Simulation summary

We ran MACE-MPA-0 (machine-learned potential) on ZrSi2-type hafnium digermanide (-1% uniaxial deformation along [001]) (remark: without LO-TO splitting) and found that its top optical phonon is 221 cm-1.

When LaCu5 [F-43m] is calculated with HSE06, the computed band gap is 0.00 eV. In the lab, LaCu5 (Haucke compound, P6/mmm) shows a band gap of 0 eV (a metal, no gap).

We ran PBEsol on CdGa [P-6m2] and found that its density of states within about 0.2 eV of the Fermi level is 0.422 states/eV per atom, its Drude plasma energy (mean over directions) is 10.51 eV, its Drude plasma energy (in the basal plane) is 10.78 eV, its Drude plasma energy (along c) is 9.964 eV, its resistivity times mean free path, ρλ (mean over directions) is 6.865 10⁻¹⁶ Ω m² and its resistivity times mean free path, ρλ (in the basal plane) is 6.404 10⁻¹⁶ Ω m².

We ran SCAN on MgTl2SiSe4 [I-42m] ((001) biaxial strain, ε = +2%) and found that its volume is 27.6 Å³/atom.

When Mg5SSe4 [I4/mmm] is calculated with SevenNet-l3i5 (machine-learned potential), the lowest optical phonon at the zone centre (negative if imaginary) is 60.92 cm⁻¹.

When Cs2AgAuTiS4 [C222] is calculated with r2SCAN, the mean electron mass is 0.69 m_e.

We ran MS2 on TaPtCuAl [F-43m] and found that its density of states within about 0.2 eV of the Fermi level is 0.487 states/eV per atom and its mean Fermi velocity is 4.717 10⁵ m/s.

When HfTiMnNi [P4mm] is calculated with PBEsol (remark: without LO-TO splitting), the top optical phonon is 314 cm-1.

We ran HSE06 on YSeO3F [P2_1/m] (-0.75% uniaxial deformation along [100]) and found that its computed smallest direct gap is 5.628 eV.

When CaLa2SnO6 [R3] (lattice fixed to that of PbLa2SnO6) is calculated with r2SCAN (remark: without LO-TO splitting), the top optical phonon is 542 cm-1.

We ran PBEsol on Mg2ZnO3 [P3m1] (at 12 GPa) and found that its lowest optical phonon at the zone centre (negative if imaginary) is 106.1 cm⁻¹, its mean lattice thermal conductivity at 300 K is 32.34 W/(m K), its lattice thermal conductivity across the c axis at 300 K is 29.36 W/(m K), its lattice thermal conductivity along the c axis at 300 K is 38.31 W/(m K) and its mean lattice thermal conductivity at 300 K with a single isotope of each element is 33.81 W/(m K).

When Ca2Pd2Sn [Immm] is calculated with HISS, the density of states within about 0.2 eV of the Fermi level is 0.347 states/eV per atom.

We ran r2SCAN+D4 on CuCl3 [C2/m] (-2.4% uniaxial strain along [001]) and found that its net moment is 0.00 μB/atom.

We ran PBEsol on chalcopyrite AgGaSe2 [I-42d] (+1.6% uniaxial strain along [110]) and found that its computed band gap is 0.23 eV. In experiments on unstrained AgGaSe2 (I-42d), the band gap is 1.83 eV (polycrystal, 10 K, photoluminescence).

When CsRbLi2Te2 [P4mm] is calculated with SG4, the mean electron mass is 0.24 m_e.

When Al5N2PSbAs [Cm] is calculated with PBEsol, the density is 3.951 g/cm³, the mean distance to the nearest neighbour is 2.122 Å, the lattice constant a is 20.68 Å, the lattice constant b is 3.341 Å, the lattice constant c is 4.880 Å and the β of the conventional cell is 103.2 °.